{"compound": "NaO2V", "space_group": "No. 166", "system": "-1.5% equibiaxial strain in (001)", "method": "GGA-PBE", "remark": "not the ground state", "maximum spin magnetic moment on a single atom [μB]": 1.450, "experiment": "unstrained NaO2V (C2/m): ordered moment = 0.98 μB (powder, for V)"}
{"compound": "η-CFe6W6", "method": "GGA-PBE", "maximum spin magnetic moment on a single atom [μB]": 0.620}
{"compound": "F6Hf3MnO4", "space_group": "No. 225", "method": "PBE+U", "maximum spin magnetic moment on a single atom [μB]": 4.710}
{"compound": "F9Fe2V", "space_group": "No. 164", "method": "r²SCAN", "maximum spin magnetic moment on a single atom [μB]": 4.220}
{"compound": "Ca3O6PtV", "space_group": "No. 167", "method": "PBE+U", "maximum spin magnetic moment on a single atom [μB]": 2.620}
{"compound": "TlMnPO4", "space_group": "P21/c", "method": "PBE+U", "maximum spin magnetic moment on a single atom [μB]": 4.620}
{"compound": "F6K3Mo", "space_group": "No. 225", "method": "r²SCAN", "maximum spin magnetic moment on a single atom [μB]": 2.565}
{"compound": "F5Fe4O3", "space_group": "No. 38", "system": "uniaxial [010] strain of -2.25%, laterally clamped", "method": "GGA-PBE", "maximum spin magnetic moment on a single atom [μB]": 3.533, "E_strain [meV atom⁻¹]": 4.226, "stress along the uniaxial loading direction (positive for tension) [GPa]": -4.867}
{"compound": "Ni3O6S", "space_group": "No. 146", "method": "LAK", "maximum spin magnetic moment on a single atom [μB]": 1.636}
{"compound": "Mg3CrAl9Si5", "space_group": "P-62m", "method": "GGA-PBE", "maximum spin magnetic moment on a single atom [μB]": 0.560}
{"compound": "distorted inverse spinel CuLiO4V", "method": "PBE+U", "maximum spin magnetic moment on a single atom [μB]": 0.580, "experiment": "ordered moment = 0.31 μB (orthorhombically distorted inverse spinel, single crystal, for Cu, elastic neutron diffraction)"}
{"compound": "Br2Co", "system": "isolated sheet, under an in-plane biaxial strain of -1.5%", "method": "MS2", "maximum spin magnetic moment on a single atom [μB]": 2.505, "E_strain [meV atom⁻¹]": 3.644, "mean in-plane stress (σ_xx + σ_yy)/2 (negative in compression) [N/m]": -0.883}
{"compound": "AlF5Ni", "space_group": "No. 12", "system": "+1.6% equibiaxial strain in (001)", "method": "HSE", "maximum spin magnetic moment on a single atom [μB]": 1.827}
{"compound": "Br3Cl3CrFe", "space_group": "No. 146", "method": "LDA", "maximum spin magnetic moment on a single atom [μB]": 3.641}
{"compound": "Cl2Co", "system": "isolated sheet, under an in-plane biaxial strain of +1.2%", "method": "HSE", "maximum spin magnetic moment on a single atom [μB]": 2.685}
{"compound": "CdCl2-type Cl2Ni", "space_group": "No. 166", "system": "(0001) in-plane biaxial strain of -4.5%, no out-of-plane cell relaxation", "method": "PBE+D3(BJ)", "maximum spin magnetic moment on a single atom [μB]": 1.421, "E_strain [meV atom⁻¹]": 35.88, "avg. in-plane stress (+ = tension) [GPa]": -6.830, "experiment": "unstrained Cl2Ni (R-3m): ordered moment = 2.11 μB (for Ni)"}